Computed values

Compound; Space group; System; Theory; V/N [Å3/atom]; expt.
MnFe; Pmmn; -; MEAM (force field); 12.1; -
V2In; I4/mmm; -; PET-OMat-S (machine-learned potential); 16.3; -
Ga2AlNAs2; Cm; -; DFT (r2SCAN); 18.2; -
Ba2CaSeO6; Fm-3m; -; PET-OMAD-S (machine-learned potential); 13.6; -
AlAg2; I4/mmm; -; DFT (r2SCAN); 16.3; -
NiAs-type PtSn; P63/mmc; +0.8% biaxial strain in the (11-20) plane; revTPSS; 20.2; unstrained PtSn (P63/mmc): volume = 19.78 Å³/atom (diffraction)
CsAcSeTe; R3m; -; DFT (PBEsol); 40.7; -
SnSi3Ge4; P3m1; -; GFN1-xTB (tight binding); 24.2; -